Computed values

compound; symmetry; case; theory; result; measured
D022 TiAl3; -; under 9 GPa pressure; PBEsol; "lattice constant a 3.729 Å; lattice constant c 8.350 Å; density 3.685 g/cm³; mean distance to the nearest neighbour 2.637 Å; shortest distance from Al to its first shell of neighbours 2.637 Å; longest distance from Al to its first shell of neighbours 2.799 Å"; "TiAl3 (D0_22, I4/mmm) at ambient pressure: density = 3.45 g/cm³; TiAl3 (DO22, I4/mmm) at ambient pressure: a = 3.854, c = 8.584 Å (powder diffraction)"
ScCo2Si2; I4/mmm; -; PBEsol; "lattice constant a 3.730 Å; lattice constant c 9.528 Å; density 5.487 g/cm³; mean distance to the nearest neighbour 2.352 Å; mean distance from Sc to its 16 nearest neighbours 2.958 Å"; -
kotulskite (PdTe); P63/mmc; (0001) plane strained biaxially by -0.75%; PBEsol; "lattice constant a 4.128 Å; lattice constant c 5.655 Å; density 9.310 g/cm³; mean distance to the nearest neighbour 2.771 Å; shortest distance from Te to its first shell of neighbours 2.771 Å; longest distance from Te to its first shell of neighbours 2.771 Å"; "unstrained PdTe (NiAs type, P63/mmc): a = 4.152, c = 5.67 Å; unstrained PdTe (kotulskite, nickeline type, P63/mmc): density = 9.18 g/cm³"
rhombohedral ScAlN2; R-3m; (0001) plane strained biaxially by +0.8%; PBEsol; "lattice constant a 3.057 Å; lattice constant c 14.65 Å; density 4.198 g/cm³; mean distance to the nearest neighbour 2.121 Å; shortest distance from Sc to its first shell of neighbours 2.201 Å; longest distance from Sc to its first shell of neighbours 2.201 Å"; -
rocksaline MgMoN2; -; under 4 GPa pressure; PBEsol; "lattice constant a 2.886 Å; lattice constant c 10.45 Å; density 6.536 g/cm³; mean distance to the nearest neighbour 2.109 Å; shortest distance from Mg to its first shell of neighbours 2.133 Å; longest distance from Mg to its first shell of neighbours 2.133 Å"; MgMoN2 (P63/mmc) at ambient pressure: a = 2.911, c = 10.55 Å (298 K, diffraction)
tetragonal InBN2; P-4m2; (001) plane strained biaxially by -1%; PBEsol; "lattice constant a 2.887 Å; lattice constant c 4.677 Å; density 6.544 g/cm³; mean distance to the nearest neighbour 1.766 Å; shortest distance from B to its first shell of neighbours 1.653 Å; longest distance from B to its first shell of neighbours 1.653 Å"; -
trigonal Nb2C; P-3m1; under 12 GPa pressure; PBEsol; "lattice constant a 3.063 Å; lattice constant c 4.868 Å; density 8.306 g/cm³; mean distance to the nearest neighbour 2.155 Å; shortest distance from Nb to its first shell of neighbours 2.155 Å; longest distance from Nb to its first shell of neighbours 2.155 Å"; Nb2C (Mo2C type, P-3m1) at ambient pressure: a = 3.122, c = 4.964 Å, density = 7.85 g/cm³ (x-ray)
auricupride (AuCu3); -; -; PBEsol; "lattice constant a 3.715 Å; density 12.55 g/cm³; mean distance to the nearest neighbour 2.627 Å"; a = 3.748 Å (Cu3Au I, 291 K, X-ray diffraction)
trigonal ScAl2N3; P3m1; +2% uniaxial strain parallel to [0001]; PBEsol; "lattice constant a 3.180 Å; lattice constant c 8.106 Å; density 3.297 g/cm³; mean distance to the nearest neighbour 1.941 Å; shortest distance from N to its first shell of neighbours 1.916 Å; longest distance from N to its first shell of neighbours 2.157 Å"; -
trigonal SrMg2N2; P-3m1; -0.8% uniaxial strain parallel to [11-20]; PBEsol; "lattice constant a 3.605 Å; lattice constant c 6.337 Å; density 3.844 g/cm³; mean distance to the nearest neighbour 2.263 Å; shortest distance from Mg to its first shell of neighbours 2.149 Å; longest distance from Mg to its first shell of neighbours 2.242 Å"; unstrained SrMg2N2 (P-3m1): a = 3.622, c = 6.359 Å
rhombohedral InGaN2; R3m; +2.4% uniaxial strain parallel to [0001]; PBEsol; "lattice constant a 3.332 Å; lattice constant c 16.94 Å; density 6.499 g/cm³; mean distance to the nearest neighbour 2.005 Å; shortest distance from In to its first shell of neighbours 2.116 Å; longest distance from In to its first shell of neighbours 2.195 Å"; -
tetragonal AgAl3; I4/mmm; -; PBEsol; "lattice constant a 4.031 Å; lattice constant c 8.097 Å; density 4.767 g/cm³; mean distance to the nearest neighbour 2.850 Å"; -
cubic TiH2; -; -; r²SCAN; "lattice constant a 4.409 Å; density 3.865 g/cm³; mean distance to the nearest neighbour 1.909 Å; shortest distance from Ti to its first shell of neighbours 1.909 Å; longest distance from Ti to its first shell of neighbours 1.909 Å"; a = 4.475 Å (cubic, 300 K), density = 3.752 g/cm³ (fcc)
cubic KI; Fm-3m; -; PBEsol; "lattice constant a 7.015 Å; density 3.194 g/cm³; mean distance to the nearest neighbour 3.508 Å; mean distance from K to its 6 nearest neighbours 3.508 Å"; a = 7.066 Å (cubic), density = 3.07 g/cm³
GaBP2; P3m1; -; PBEsol; "lattice constant a 3.488 Å; lattice constant c 5.907 Å; density 3.801 g/cm³; mean distance to the nearest neighbour 2.074 Å; shortest distance from P to its first shell of neighbours 1.974 Å; longest distance from P to its first shell of neighbours 2.332 Å"; -
rutile-type SiO2; -; under 2.5 GPa pressure; PBEsol; "lattice constant a 4.180 Å; lattice constant c 2.679 Å; density 4.264 g/cm³; mean distance to the nearest neighbour 1.765 Å; shortest distance from Si to its first shell of neighbours 1.765 Å; longest distance from Si to its first shell of neighbours 1.806 Å"; SiO2 (stishovite, P42/mnm) at ambient pressure: a = 4.181, c = 2.666 Å, density = 4.291 g/cm³